Simulation summary

formula, symmetry, theory, result, expt.
rhombohedral Sc₄Ba₃O₉, R3̄m, PBE0, high-frequency relative permittivity 4.00; lowest zone-centre optical mode frequency -74 1/cm; ω_max(Γ) with LO–TO splitting 738 1/cm, -
wurtz-stannite GaCd₂AgS₄, -, r2SCAN, high-frequency relative permittivity 5.70; lowest zone-centre optical mode frequency 36 1/cm; ω_max(Γ) with LO–TO splitting 367 1/cm; average polar-mode frequency ⟨ω⟩ 213 1/cm, -
wolframite-type MoMnO₄, -, "HSE06, on the structure from r²SCAN+U", high-frequency relative permittivity 5.53, -
Ruddlesden–Popper Ti₂Sr₃O₇, -, HSE06, high-frequency relative permittivity 4.50; lowest zone-centre optical mode frequency 83 1/cm; ω_max(Γ) with LO–TO splitting 747 1/cm, "electronic permittivity 4.7 (powder, infrared reflectivity fit)"
scheelite-type NbDyO₄, -, PBE0, high-frequency relative permittivity 4.13; lowest zone-centre optical mode frequency 104 1/cm; ω_max(Γ) with LO–TO splitting 851 1/cm; average polar-mode frequency ⟨ω⟩ 182 1/cm, -
cubic ordered Mg₀.₇₅Cd₀.₂₅Te, P4̄3m, r2SCAN, high-frequency relative permittivity 5.49, -
pyrochlore Ti₂Lu₂O₇, -, HSE06, high-frequency relative permittivity 4.90; lowest zone-centre optical mode frequency -21 1/cm; ω_max(Γ) with LO–TO splitting 815 1/cm, -
cubic Sn₄Cu₃CaO₁₂, Im3̄, "HSE06, on the structure from r²SCAN+U", high-frequency relative permittivity 4.24, -
Li3Ba2NbN4, C2/c, r²SCANh, high-frequency relative permittivity 5.27; lowest zone-centre optical mode frequency 50 1/cm; ω_max(Γ) with LO–TO splitting 830 1/cm, -
InAlSb2, P-4m2, r2SCAN, high-frequency relative permittivity 11.98, -
monoclinic TaKS₅, P2₁/c, r²SCANh, high-frequency relative permittivity 5.12; lowest zone-centre optical mode frequency 19 1/cm; ω_max(Γ) with LO–TO splitting 534 1/cm, -
cubic NbAgO₃, Pm3̄m, r2SCAN, high-frequency relative permittivity 6.75; lowest zone-centre optical mode frequency -192 1/cm; ω_max(Γ) with LO–TO splitting 799 1/cm, -
rhombohedral ordered Ba₀.₂Sr₀.₈O, R3̄m, r²SCANh, high-frequency relative permittivity 3.47; lowest zone-centre optical mode frequency 56 1/cm; ω_max(Γ) with LO–TO splitting 466 1/cm, -
orthorhombic SiNCl, Pca2₁, r2SCAN, high-frequency relative permittivity 2.93; lowest zone-centre optical mode frequency 83 1/cm; ω_max(Γ) with LO–TO splitting 1045 1/cm; average polar-mode frequency ⟨ω⟩ 264 1/cm, -
CuAu-I ordered In₀.₅Ga₀.₅As, P4̄m2, HSEsol, high-frequency relative permittivity 11.52; lowest zone-centre optical mode frequency 66 1/cm; ω_max(Γ) with LO–TO splitting 272 1/cm, -
Sr6CaSn(BO3)6, R-3, r²SCANh, high-frequency relative permittivity 2.92; lowest zone-centre optical mode frequency 86 1/cm; ω_max(Γ) with LO–TO splitting 1392 1/cm, -